First-principles data

Mg3PSb (No. 156)
functional: PBEsol
formation energy: -0.5 eV per atom

Fe (No. 225), ferromagnetic (001) planes stacked antiferromagnetically
functional: r2SCAN+rVV10
volume: 11 Å³ per atom
observed: Fe (Fm-3m): volume = 11.58 Å³/atom (diffraction)

ScBN2 (No. 123)
functional: PET-OMAD-S (machine-learned potential)
shear modulus (Hill average): 166.5 GPa
Young's modulus (Hill average): 403.5 GPa
elastic constant C11: 541.7 GPa
elastic constant C12: 20.42 GPa
elastic constant C13: 140.0 GPa
elastic constant C33: 413.9 GPa

In2GaAlO6 (No. 187), uniaxial [0001] strain of +2.25%
functional: PBE
energy relative to the unstrained cell: 3.646 meV/atom
uniaxial stress, positive in tension: 4.446 GPa

Ta3SnS8 (No. 44)
functional: r2SCAN+rVV10
computed band gap: 0.0 eV

CuAl4 (No. 166)
functional: EAM (force field)
shear modulus (Hill average): 31.66 GPa
Young's modulus (Hill average): 84.59 GPa
elastic constant C11: 143.9 GPa
elastic constant C12: 72.06 GPa
elastic constant C13: 60.34 GPa
elastic constant C33: 111.2 GPa

delafossite LuAgO2, [11-20] axis strained by +1.5%, remaining dimensions unchanged
functional: PBEsol
remark: without LO-TO splitting
highest zone-center phonon frequency: 610 cm⁻¹

Y2O3 (No. 167)
functional: r2SCAN+rVV10
volume: 14 Å³ per atom
observed: Y2O3 (Ia-3): volume = 14.87 Å³/atom (diffraction)

Pd3VCrBi4 (P63/mmc)
functional: PBE
volume: 21 Å³ per atom

PdNi3Si4 (No. 6), -3% biaxial strain parallel to (001)
functional: PBEsol
lattice constant a: 5.091 Å
lattice constant b: 3.250 Å
lattice constant c: 5.878 Å
density: 6.742 g/cm³
mean distance to the nearest neighbour: 2.282 Å
shortest distance from Ni to its first shell of neighbours: 2.214 Å

PbSi5Ge6 (Pmm2)
functional: PBEsol
density: 4.801 g/cm³
mean distance to the nearest neighbour: 2.418 Å
lattice constant a: 3.984 Å
lattice constant b: 12.02 Å
lattice constant c: 5.661 Å
mean distance from the Pb site to its 4 nearest neighbours: 2.655 Å

LaFeO3 (No. 221), 6 GPa
functional: PBEsol
net magnetic moment: 0.5 μB per atom
observed: LaFeO3 (orthorhombic perovskite, Pnma) at ambient pressure: saturation moment per atom = 0.0088 μB (single crystal, in a saturating field, weak ferromagnetic moment of canted antiferromagnet, bulk)

InGaS2 (No. 187)
functional: GW (G₀W₀@PBE)
computed smallest direct gap: 1.933 eV

Sn2CGe (No. 6), 12 GPa
functional: PW91
density of states within about 0.2 eV of the Fermi level: 0.378 states/eV per atom

AgLi2N (P4/mmm)
functional: PBEsol
shear modulus (Hill average): 27.62 GPa
Young's modulus (Hill average): 70.66 GPa
elastic constant C11: 95.23 GPa
elastic constant C12: 5.12 GPa
elastic constant C13: 20.12 GPa

ScB3N4 (No. 25), 1.5 GPa
functional: rev-vdW-DF2
computed band gap: 0.7 eV